At the PBEsol level, Ni1 Sb1 [P6_3/mmc, hexagonal] (started as wurtzite) (remark: doubtful) shows an average Fermi velocity of 5.576 10⁵ m/s.
At the SevenNet-0 (machine-learned potential) level, Bi1 Na1 O6 Pb2 [P4mm, tetragonal] shows a formation energy from the elements of -1.03 eV atom⁻¹.
According to vdW-DF-cx, W3MoO12 [I4mm] (at 6 GPa) has an average volume per atom of 13.6 Å3/atom.
According to PBEsol, Al10 Mo1 Nb1 [R-3, rhombohedral] (-2% uniaxial strain along [0001]) has a DOS within ~0.4 eV of E_F of 0.209 states/eV per atom, an elastic strain energy of 4.994 meV per atom and a tension-positive uniaxial stress of -5.128 GPa.
According to PBE+D3(BJ), Ga2 Li2 S1 Se3 [P3m1, trigonal] has a formation energy from the elements of -0.61 eV atom⁻¹.
At the PBE level, In1 S1 [Pnma, orthorhombic] (remark: doubtful) shows an electronic DOS g(E_F) of 0.172 states/eV per atom.
According to r2SCAN, ordered Pd2Si0.5Ge0.5 [P-6m2, hexagonal] (on the lattice of Co4SiGe) has a DOS within ~0.2 eV of E_F of 0.284 states/eV per atom.
According to PBE+D3(BJ), 2H-WSe2 [P63/mmc] (-0.75% biaxial strain in the (0001) plane) (remark: without LO-TO splitting) has a highest-frequency Γ mode without LO–TO splitting of 307 1/cm. When unstrained WSe2 (P63/mmc) is measured, the highest zone-centre phonon is 310 cm⁻¹ (resonant Raman scattering).